{"compound": "Co2Pt2NiAl", "space_group": "C2/m", "system": "spins 120° spiral", "method": "DFT-LDA", "magnetic moment [μB per atom]": 0.00}
{"compound": "TaCu", "space_group": "R-3m", "method": "ADP (force field)", "remark": "doubtful: it relaxed to a cell whose proportions differ from the given one's by over 8%", "lowest optical phonon at the zone centre (negative if imaginary) [cm⁻¹]": 142.9}
{"compound": "UCoGa5", "space_group": "P4/mmm", "system": "under uniaxial strain of +3% in the [001] direction", "method": "DFT (r2SCAN)", "lattice constant a [Å]": 4.170, "lattice constant c [Å]": 6.827, "density [g/cm³]": 9.033, "mean distance to the nearest neighbour [Å]": 2.598, "shortest distance from Co to its first shell of neighbours [Å]": 2.458, "longest distance from Co to its first shell of neighbours [Å]": 2.458, "experimental value": "unstrained UCoGa5 (P4/mmm): a = 4.236, c = 6.728 Å; unstrained UCoGa5 (HoGa5Co type, P4/mmm): density = 8.88 g/cm³ (single crystal, X-ray density, X-ray diffraction)"}
{"compound": "Au6Si2O7", "space_group": "C2/m", "method": "DFT (PBEsol)", "volume [Å³ per atom]": 14.7}
{"compound": "HfScIr2", "space_group": "Pm-3m", "method": "DFT-LDA", "remark": "doubtful: it includes the strain energy of another functional's geometry", "formation energy [eV per atom]": -0.99}
{"compound": "Mg3Pt2Cd2", "space_group": "R-3m", "method": "hybrid DFT (HSE06)", "volume [Å³ per atom]": 19.1}
{"compound": "CoPd4Ni2Au", "space_group": "P4mm", "method": "DFT-LDA", "magnetic moment [μB per atom]": 0.57}
{"compound": "Ge6Se5Te", "space_group": "C2/m", "system": "at 2 GPa", "method": "DFT (r2SCAN)", "longest distance from Te to its first shell of neighbours [Å]": 2.905, "change in volume [%]": -4.450}
{"compound": "TmCuGe", "space_group": "P6_3mc", "method": "hybrid DFT (HSE06)", "density of states within about 0.2 eV of the Fermi level [states/eV per atom]": 0.149, "spin polarisation near the Fermi level [%]": 15.14, "largest spin moment on one atom [μB]": 2.003}
{"compound": "Sc4SbTeSeS", "space_group": "P2/m", "method": "PET-OMAD-S (machine-learned potential)", "formation energy [eV per atom]": -1.49}
{"compound": "Mg4La4CdHg3In4", "space_group": "P-43m", "method": "DFT (r2SCAN)", "remark": "doubtful: differences from other cells or methods may come from unequal k-meshes, smearings or other settings", "shear modulus (Hill average) [GPa]": 14.03, "Young's modulus (Hill average) [GPa]": 38.63, "elastic constant C11 [GPa]": 68.62, "elastic constant C12 [GPa]": 43.96, "elastic constant C44 [GPa]": 15.29}
{"compound": "Mg2Ir2Ga3", "space_group": "C2/m", "system": "biaxial ε_∥ = -1.2%, (001) plane", "method": "DFT-LDA", "density of states within about 0.2 eV of the Fermi level [states/eV per atom]": 0.357}
{"compound": "Ag2CdZrSSe3", "space_group": "Amm2", "method": "DFT (PBEsol)", "calculated smallest direct gap [eV]": 0.919}
{"compound": "Ti4InO3", "space_group": "P63/mmc", "method": "DFT (r2SCAN)", "density [g/cm³]": 6.123, "mean distance to the nearest neighbour [Å]": 2.236, "lattice constant a [Å]": 3.011, "lattice constant c [Å]": 24.46, "mean distance from the O site to its 6 nearest neighbours [Å]": 2.140}
{"compound": "CsGeTaS5", "space_group": "P-1", "system": "at 2 GPa", "method": "DFT (r2SCAN)", "remark": "doubtful", "electron effective mass [electron masses]": 0.45}
{"compound": "Cs2CuMnI5Cl", "space_group": "Fmm2", "system": "↑↑↓", "method": "BEEF-vdW", "largest spin moment on one atom [μB]": 3.955, "energy relative to the parallel start [meV per Mn atom]": 3.521}
{"compound": "C18H14O2Se2", "space_group": "P-1", "method": "r2SCAN+D3(BJ)", "remark": "doubtful", "electron effective mass [electron masses]": 1.18}
{"compound": "CeY2In3", "space_group": "P4/mmm", "method": "hybrid DFT (HSE06)", "magnetic moment [μB per atom]": 0.15}
{"compound": "NaCoCl3", "space_group": "Cmc21", "method": "r2SCAN+D3(BJ)", "density [g/cm³]": 2.624, "mean distance to the nearest neighbour [Å]": 2.333, "lattice constant a [Å]": 3.810, "lattice constant b [Å]": 19.61, "lattice constant c [Å]": 6.378, "mean distance from the Na site to its 5 nearest neighbours [Å]": 2.718}
{"compound": "AlB2-type niobium diboride", "space_group": "P6/mmm", "method": "rev-vdW-DF2", "density of states within about 0.2 eV of the Fermi level [states/eV per atom]": 0.345, "mean Fermi velocity [10⁵ m/s]": 8.236, "shear modulus (Hill average) [GPa]": 199.8, "Young's modulus (Hill average) [GPa]": 486.4, "elastic constant C11 [GPa]": 579.7, "elastic constant C12 [GPa]": 118.5, "experimental value": "Young's modulus = 637 GPa (ε, AlB2 type)"}
{"compound": "Ca2OS", "space_group": "I-42d", "method": "DFT (PBEsol)", "volume [Å³ per atom]": 20.0}
{"compound": "Sr2MgCd3Sb2Bi2", "space_group": "Cm", "method": "DFT (r2SCAN)", "volume [Å³ per atom]": 31.5}
{"compound": "Ba2HfZrF12", "space_group": "C222", "system": "biaxial ε_∥ = +0.5%, (100) plane", "method": "DFT (PBEsol)", "remark": "doubtful: two programs disagree under PBEsol", "electron effective mass [electron masses]": 8.15}
{"compound": "thallium lead trichloride", "space_group": "Pnma", "method": "WC", "remark": "doubtful: it includes the strain energy of another functional's geometry", "formation energy [eV per atom]": -1.19}
{"compound": "Cr3IrN", "space_group": "Pm-3m", "method": "PET-OMat-S (machine-learned potential)", "formation energy [eV per atom]": -0.34}
{"compound": "HfFe4Zn2Ge", "space_group": "P4/mmm", "method": "MACE-MPA-0 (machine-learned potential)", "lowest optical phonon at the zone centre (negative if imaginary) [cm⁻¹]": 53.01}
{"compound": "Mn2Al", "space_group": "I4/mmm", "system": "biaxial ε_∥ = -1%, (110) plane", "method": "DFT (PBEsol)", "volume [Å³ per atom]": 11.1}
{"compound": "gamma-manganese dioxide", "space_group": "C2/m", "method": "PBEsol+SOC", "remark": "not the ground state", "magnetic moment [μB per atom]": 1.00}
{"compound": "Hf2NbSe3Te3", "space_group": "P3m1", "system": "biaxial ε_∥ = -1%, (0001) plane", "method": "hybrid DFT (HSE06)", "calculated band gap [eV]": 0.00}
{"compound": "CoNi3Si4", "space_group": "Pmc2_1", "system": "biaxial ε_∥ = -4.5%, (001) plane", "method": "DFT (r2SCAN)", "remark": "doubtful: two programs disagree under PBEsol", "lattice constant a [Å]": 6.197, "lattice constant c [Å]": 5.366, "longest distance from Ni to its first shell of neighbours [Å]": 2.777}
{"compound": "ZrV2N", "space_group": "P4/nmm", "method": "DFT (r2SCAN)", "formation energy [eV per atom]": -0.97}
{"compound": "PdTaF6", "space_group": "Fm-3m", "method": "PBEsol+DMFT", "largest lasting moment of a d shell in the paramagnet [μB]": 0.973, "largest instantaneous moment of a d shell [μB]": 1.004}